{"compound": "MgCu2", "space_group": "Fd-3m, cubic", "lab value": "volume 14.42 Å³/atom (diffraction)", "method": "PBEsol", "volume [Å³/atom]": 14.0}
{"compound": "BaLa2In2Se7", "space_group": "Pbam, orthorhombic", "method": "revPBE", "volume [Å³/atom]": 29.2}
{"compound": "1T-nickel ditelluride", "space_group": "P-3m1, trigonal", "lab value": "volume 22.94 Å³/atom (diffraction)", "method": "OFR2", "volume [Å³/atom]": 22.3}
{"compound": "orthorhombic plumbous bromide", "lab value": "volume 30.32 Å³/atom (diffraction)", "method": "vdW-DF-cx", "volume [Å³/atom]": 29.8}
{"compound": "aluminium tungstate (Al2W3O12)", "space_group": "Pbcn, orthorhombic", "method": "B3LYP", "volume [Å³/atom]": 15.9}
{"compound": "brunogeierite (iron(II) orthogermanate)", "lab value": "volume 10.63 Å³/atom (diffraction)", "method": "PBE+U", "volume [Å³/atom]": 11.1}
{"compound": "orthorhombic chromium monoarsenide", "lab value": "volume 15.57 Å³/atom (diffraction)", "method": "OFR2", "volume [Å³/atom]": 15.4}
{"compound": "HoRh", "space_group": "Pm-3m, cubic", "lab value": "volume 19.44 Å³/atom (diffraction)", "method": "PET-OMat (a learned potential that was trained on PBE), at its own relaxed structure and not DFT's", "volume [Å³/atom]": 19.8}